{"formula": "FePd6In", "sg": "P4/mmm", "xc": "revTPSS", "electronic density of states near the Fermi level (within about 0.2 eV) [states/eV per atom]": 0.716, "spin polarisation near the Fermi level [%]": -17.47, "largest on-site spin moment [μB]": 3.353}
{"formula": "ZrTaNb2N4", "sg": "Pmm2", "case": "-3% biaxial strain in the (001) plane", "xc": "DFT-PBE", "electronic density of states near the Fermi level (within about 0.2 eV) [states/eV per atom]": 0.310}
{"formula": "CuIn4", "sg": "I4/mmm, no. 139", "xc": "DFT-PBE", "electronic density of states near the Fermi level (within about 0.2 eV) [states/eV per atom]": 0.405}
{"formula": "Ga2TeSe", "sg": "P4/mmm", "xc": "DFT (LDA)", "remark": "doubtful", "electronic density of states near the Fermi level (within about 0.2 eV) [states/eV per atom]": 0.453, "average v_F [10⁵ m/s]": 7.730}
{"formula": "AlP", "sg": "P-6m2, no. 187", "xc": "DFT-PBEsol", "electronic density of states near the Fermi level (within about 0.2 eV) [states/eV per atom]": 0.318, "average v_F [10⁵ m/s]": 11.32, "energy relative to zinc blende [meV per atom]": 410.9}
{"formula": "TiSTe", "case": "two-dimensional crystal, +1.5% uniaxial strain in its plane, at right angles to a shortest lattice vector", "xc": "DFT-PBEsol", "electronic density of states near the Fermi level (within about 0.2 eV) [states/eV per atom]": 0.297, "ΔE vs. the undeformed cell [meV per atom]": 1.114, "σ_2D (uniaxial, tensile positive) [N/m]": 0.897}
{"formula": "WC-type NbN", "sg": "P-6m2, no. 187", "case": "-1.6% biaxial strain in the (0001) plane", "xc": "PW91", "electronic density of states near the Fermi level (within about 0.2 eV) [states/eV per atom]": 0.104}
{"formula": "CaCu5-type ThNi5", "case": "+1.5% biaxial strain in the (0001) plane", "xc": "DFT-PBEsol", "electronic density of states near the Fermi level (within about 0.2 eV) [states/eV per atom]": 1.091, "spin polarisation near the Fermi level [%]": -22.19, "largest on-site spin moment [μB]": 0.259, "ΔE vs. the undeformed cell [meV per atom]": 6.224, "⟨σ_∥⟩ (tension positive) [GPa]": 4.653}
{"formula": "WTaTe4", "sg": "P-6m2, no. 187", "case": "-1.5% biaxial strain in the (0001) plane", "xc": "rev-vdW-DF2", "electronic density of states near the Fermi level (within about 0.2 eV) [states/eV per atom]": 0.604, "ΔE vs. the undeformed cell [meV per atom]": 5.655, "⟨σ_∥⟩ (tension positive) [GPa]": -2.250}
{"formula": "Pt2PdNiSi4", "sg": "Pm, no. 6", "xc": "SCAN", "electronic density of states near the Fermi level (within about 0.2 eV) [states/eV per atom]": 0.245}
{"formula": "BaCuSnSe4", "sg": "I4mm, no. 107", "xc": "DFT-PBEsol", "electronic density of states near the Fermi level (within about 0.2 eV) [states/eV per atom]": 0.593}
{"formula": "Mn3Ga", "sg": "Pm, no. 6", "case": "+0.75% biaxial strain in the (001) plane", "xc": "DFT-PBE", "electronic density of states near the Fermi level (within about 0.2 eV) [states/eV per atom]": 0.853, "largest on-site spin moment [μB]": 2.381, "expt.": "unstrained Mn3Ga (I4/mmm): ordered moment = 2 μB (powder, for Mn, neutron diffraction)"}
{"formula": "L12 HfIr3", "xc": "revPBE", "electronic density of states near the Fermi level (within about 0.2 eV) [states/eV per atom]": 0.734, "average v_F [10⁵ m/s]": 4.718, "VRH shear modulus G [GPa]": 150.8, "Young's modulus (Voigt–Reuss–Hill average) [GPa]": 381.0, "elastic modulus C11 [GPa]": 399.4, "elastic modulus C12 [GPa]": 202.4}
{"formula": "NaSn3", "sg": "Pm-3m, no. 221", "xc": "DFT (LDA)", "electronic density of states near the Fermi level (within about 0.2 eV) [states/eV per atom]": 0.407}
{"formula": "NdGaGe", "sg": "P-6m2, no. 187", "xc": "DFT-PBEsol", "remark": "not the ground state", "electronic density of states near the Fermi level (within about 0.2 eV) [states/eV per atom]": 5.413, "average v_F [10⁵ m/s]": 0.528, "spin polarisation near the Fermi level [%]": 92.68, "largest on-site spin moment [μB]": 3.757}
{"formula": "GaH2F", "sg": "P4/mmm, no. 123", "xc": "DFT-r2SCAN", "electronic density of states near the Fermi level (within about 0.2 eV) [states/eV per atom]": 0.051}
{"formula": "CuCoAl", "sg": "Pmmm, no. 47", "case": "on the lattice of CuRhAl", "xc": "DFT-PBE", "electronic density of states near the Fermi level (within about 0.2 eV) [states/eV per atom]": 0.666, "average v_F [10⁵ m/s]": 4.231, "largest on-site spin moment [μB]": 0.000, "spin polarisation near the Fermi level [%]": -28.71}
{"formula": "CaSn2Pb", "sg": "P4/mmm", "xc": "DFT-PBE", "remark": "doubtful", "electronic density of states near the Fermi level (within about 0.2 eV) [states/eV per atom]": 0.356, "average v_F [10⁵ m/s]": 5.636}
{"formula": "CoVSe4", "sg": "Cmmm", "case": "at 5 GPa", "xc": "DFT (LDA)", "electronic density of states near the Fermi level (within about 0.2 eV) [states/eV per atom]": 0.729}
{"formula": "ordered In0.5Al0.5Sb", "sg": "R-3m, no. 166", "xc": "WC", "electronic density of states near the Fermi level (within about 0.2 eV) [states/eV per atom]": 0.608, "average v_F [10⁵ m/s]": 7.560}
{"formula": "SnSeTe", "case": "two-dimensional crystal", "xc": "DFT-PBEsol", "electronic density of states near the Fermi level (within about 0.2 eV) [states/eV per atom]": 0.614}
{"formula": "Co2NiSi6", "sg": "P-3m1, no. 164", "case": "-0.5% biaxial strain in the (0001) plane", "xc": "DFT-PBEsol", "electronic density of states near the Fermi level (within about 0.2 eV) [states/eV per atom]": 0.215, "ΔE vs. the undeformed cell [meV per atom]": 0.754, "⟨σ_∥⟩ (tension positive) [GPa]": -2.034}
{"formula": "CuNi2AuSn2", "sg": "P-3m1", "xc": "DFT-r2SCAN", "electronic density of states near the Fermi level (within about 0.2 eV) [states/eV per atom]": 0.300}
{"formula": "TiTaGe2Si2", "sg": "C2, no. 5", "xc": "DFT-PBEsol", "electronic density of states near the Fermi level (within about 0.2 eV) [states/eV per atom]": 0.298}